DFT results

## monoclinic PbGeSi2O8 [C2]
PBE results
calculated lowest direct bandgap: 2.097 eV

## AlIn4GaS6, two-dimensional (2D) nanosheet, at the lattice parameters of AlIn4GaSe6
HSE06@PBE results
calculated lowest direct bandgap: 1.912 eV

## Ga2AlP3 [Imm2]
HSE06@PBE results
calculated lowest direct bandgap: 2.725 eV

## orthorhombic Cs2Pb2Cl3Br3 [Pmmm]
HSE06@PBE results
calculated lowest direct bandgap: 2.098 eV
measured: CsPbBr1.5Cl1.5 (alloy, Pnma): band gap = 2.6 eV (diffuse reflectance)

## rhombohedral ordered MgS0.5Se0.5 [R3m]
r2SCAN results
calculated lowest direct bandgap: 3.457 eV

## Cd2SeTe [P-4m2], -0.8% biaxial strain in the (001) plane
AM05 results
calculated lowest direct bandgap: 0.475 eV

## rhombohedral ordered Hf0.5Ti0.5O2 [R-3m]
PBEsol results
calculated lowest direct bandgap: 1.869 eV

## monoclinic LaTaO4 (lanthanum orthotantalate) [P2/c]
HSE06@PBE results
calculated lowest direct bandgap: 6.188 eV

## tetragonal YBiV2O8 [I-4m2]
HSE06 results
calculated lowest direct bandgap: 4.300 eV
measured: Bi0.5Y0.5VO4 (alloy, I41/amd): band gap = 2.7 eV (diffuse reflectance onset)

## monoclinic LaScSi2O7 [C2]
HSE06 results
calculated lowest direct bandgap: 6.600 eV

## TiF4 [I4/mmm]
WC results
calculated lowest direct bandgap: 3.021 eV

## orthorhombic ordered Hf0.25Zr0.75O2 [Cmmm]
HSE06 results
calculated lowest direct bandgap: 5.361 eV

## rhombohedral ordered Sn0.25Si0.75 [R3m]
PBE results
remark: doubtful: the gap is so narrow that the bands may be crossed or inverted
calculated lowest direct bandgap: 0.031 eV

## periclase (magnesium monoxide), +1.5% equibiaxial strain in (111)
GW (G₀W₀@PBE) results
calculated lowest direct bandgap: 6.805 eV
measured: unstrained MgO (Fm-3m): band gap = 7.8 eV (direct)

## monoclinic ordered RuGe0.5Si0.5 [P2_1], -2.25% uniaxial deformation along [010], cell otherwise fixed
PBE results
remark: doubtful: the gap is so narrow that the bands may be crossed or inverted
calculated lowest direct bandgap: 0.256 eV
measured: unstrained RuGe0.5Si0.5 (alloy, P213): band gap = 0.2 eV (electrical transport)

## SnGeO4 [P-421m]
HSE06 results
calculated lowest direct bandgap: 2.390 eV

## orthorhombic ordered Ge0.5Si0.5O2 [Cmmm], [100] axis strained uniaxially by -1.6%
PBE results
calculated lowest direct bandgap: 3.182 eV

## monoclinic Sb2AsPO10 [C2], [001] axis strained uniaxially by -0.75%
HSE06@PBE results
calculated lowest direct bandgap: 3.903 eV

## tetragonal Cu2ZnSnS4 (copper zinc tin sulphide) [I-4], [001] axis strained uniaxially by -3%
PBE results
calculated lowest direct bandgap: 0.160 eV

## Cu2GaAlO4 [P-3m1]
PBEsol results
calculated lowest direct bandgap: 1.969 eV

## W2MoS6, sheet, -1% biaxial strain in its plane
PBE results
calculated lowest direct bandgap: 1.878 eV

## tetragonal Na4H3F [P4/mmm]
LDA results
calculated lowest direct bandgap: 4.377 eV

## TiSe2, sheet, on the lattice of SnSe2
r2SCAN results
calculated lowest direct bandgap: 0.513 eV

## hexagonal ordered Si0.5Sn0.5 [P6_3mc]
HSEsol results
calculated lowest direct bandgap: 0.711 eV

## orthorhombic Be3MgO4 [Amm2]
PBE+U results
calculated lowest direct bandgap: 5.282 eV

## trigonal Cu2InAlSe4 [P-3m1]
HSE06 results
calculated lowest direct bandgap: 1.708 eV

## trigonal Li2AuCl3 [P-3m1], at the lattice parameters of In2AuCl3
HSEsol results
calculated lowest direct bandgap: 2.486 eV

## tetragonal Sr4Ti3O10 [I4/mmm], [100] axis strained uniaxially by +1.6%
PBE results
calculated lowest direct bandgap: 2.173 eV

## α-caustic soda, strained +3.6% in shear between [100] and [010]
PBE results
calculated lowest direct bandgap: 2.854 eV

## Ga6Te3Se2S, sheet, +1.5% uniaxial strain along a shortest lattice vector
PBE0 results
calculated lowest direct bandgap: 2.407 eV

## rhombohedral ordered Ge0.5Si0.5C [R3m], +0.5% equibiaxial strain in (11-20)
GLLB-SC results
calculated lowest direct bandgap: 3.702 eV

## Pb2HfTiO6 [P4/mmm]
revTPSS results
calculated lowest direct bandgap: 1.668 eV